Calculated properties

GFN1-xTB (tight binding) run on Al5Ga2P2As5 (R3m, rhombohedral) finished: atomic volume = 22.1 A^3/atom
GFN1-xTB (tight binding) run on Sn5Ge3Si4 (P3m1, trigonal), uniaxial [1-100] strain of -4.5% finished: atomic volume = 26.6 A^3/atom
PET-OMAD-S (machine-learned potential) run on SiO2 (C222_1, orthorhombic), uniaxial [001] strain of +1% finished: atomic volume = 15.5 A^3/atom [experiment: unstrained SiO2 (C2221): volume 15.08 Å³/atom (diffraction)]
DFT (PBE) run on Al2Ga3Sb5 (I-4m2, tetragonal) finished: atomic volume = 30.1 A^3/atom
GFN1-xTB (tight binding) run on Ti2CN (Pmm2, orthorhombic), (100) in-plane biaxial strain of +1.2% finished: atomic volume = 10.4 A^3/atom
DFT (PBEsol) run on CdHg2Zn2Te5 (Imm2) finished: atomic volume = 31.7 A^3/atom
PET-OMat-S+D3(BJ) (machine-learned potential) run on La3Sc2InN6 (P3m1) finished: atomic volume = 14.8 A^3/atom
PET-OMat-S (machine-learned potential) run on B1 ScS, (111) in-plane biaxial strain of +3% finished: atomic volume = 18.2 A^3/atom [experiment: unstrained ScS (Fm-3m): volume 17.23 Å³/atom (diffraction)]
DFT (PBE) run on AlGaAs2 (Pmc2_1, orthorhombic) finished: atomic volume = 23.8 A^3/atom
PBE+U run on Co2CaBa3O6 (Cm, monoclinic) finished: atomic volume = 16.6 A^3/atom
MACE-MPA-0 (machine-learned potential) run on PbSi3CGe3 (R3m), at 6 GPa (remark: doubtful: it relaxed to a cell whose proportions differ from the given one's by over 8%) finished: atomic volume = 18.9 A^3/atom
rigid-ion Morse (force field) run on Ruddlesden-Popper SnSr2O4 (I4/mmm, tetragonal), under 4 GPa finished: atomic volume = 14.5 A^3/atom
MEAM (force field) run on hcp Li (P6_3/mmc, hexagonal), (11-20) in-plane biaxial strain of +1.2% finished: atomic volume = 21.6 A^3/atom [experiment: unstrained Li (P63/mmc): volume 21.34 Å³/atom (78 K, diffraction)]
PET-MAD-S 1.6 (machine-learned potential) run on TiSnPb2O6 (I4/m, tetragonal), (100) in-plane biaxial strain of +2% finished: atomic volume = 13.1 A^3/atom
r²SCAN+rVV10 run on CdPbSe2 (Cm, monoclinic) finished: atomic volume = 27.3 A^3/atom
DFT (PBE) run on Al2YLaO6 (R32, rhombohedral), uniaxial [0001] strain of -2% finished: atomic volume = 10.7 A^3/atom
DFT-LDA run on Ag2PNS4 (Cm, monoclinic), (001) in-plane biaxial strain of +1.6% finished: atomic volume = 17.9 A^3/atom
PET-OMAD-S (machine-learned potential) run on Zn3CdS2Te2 (Cmm2, orthorhombic), uniaxial [001] strain of +1.5% finished: atomic volume = 24.8 A^3/atom
DFT-LDA run on Sn3SiGe2 (Imm2, orthorhombic) finished: atomic volume = 26.7 A^3/atom
SevenNet-0 (machine-learned potential) run on Ca2Sr2As2O (Imm2, orthorhombic) finished: atomic volume = 25.6 A^3/atom
PET-MAD-S 1.6+D3(BJ) (machine-learned potential) run on SnRbBr3 (Pm-3m, cubic), (111) in-plane biaxial strain of +0.5% finished: atomic volume = 38.4 A^3/atom
SevenNet-l3i5 (machine-learned potential) run on MgYLuO4 (I4mm) finished: atomic volume = 12.0 A^3/atom
DFT-LDA run on MnFePd (P3m1) finished: atomic volume = 11.4 A^3/atom
DFT (PBEsol) run on Ni3Co2Si10 (Immm, orthorhombic), uniaxial [100] strain of -1.5% finished: atomic volume = 12.6 A^3/atom
r2SCAN meta-GGA run on LiK3O2 (Pn-3m, cubic), under 4 GPa finished: atomic volume = 17.6 A^3/atom
PET-OMat-S (machine-learned potential) run on PbZrBa2O6 (P4/mmm, tetragonal), (110) in-plane biaxial strain of +0.5% finished: atomic volume = 15.9 A^3/atom
MACE-MPA-0 (machine-learned potential) run on WVO5 (Pmn2_1, orthorhombic), (001) in-plane biaxial strain of -2.4% finished: atomic volume = 13.1 A^3/atom
DFT (PBEsol) run on cubic TiSrO3, uniaxial [111] strain of -1.5% finished: atomic volume = 11.8 A^3/atom [experiment: unstrained TiSrO3 (Pm-3m): volume 11.91 Å³/atom (diffraction)]
MACE-MPA-0 (machine-learned potential) run on Cr2CaBaO6 (P4/mmm, tetragonal), (001) in-plane biaxial strain of -2% (remark: not the ground state) finished: atomic volume = 11.8 A^3/atom
rev-vdW-DF2 run on SnSb2S2Te2 (R3m, rhombohedral), (0001) in-plane biaxial strain of +2.4% finished: atomic volume = 28.6 A^3/atom
DFT (PBE) run on Al4IrPt3 (R3, rhombohedral), uniaxial [0001] strain of +2% finished: atomic volume = 14.8 A^3/atom
MACE-MPA-0 (machine-learned potential) run on CuK3Cs2O2Te (P-4m2, tetragonal) finished: atomic volume = 33.9 A^3/atom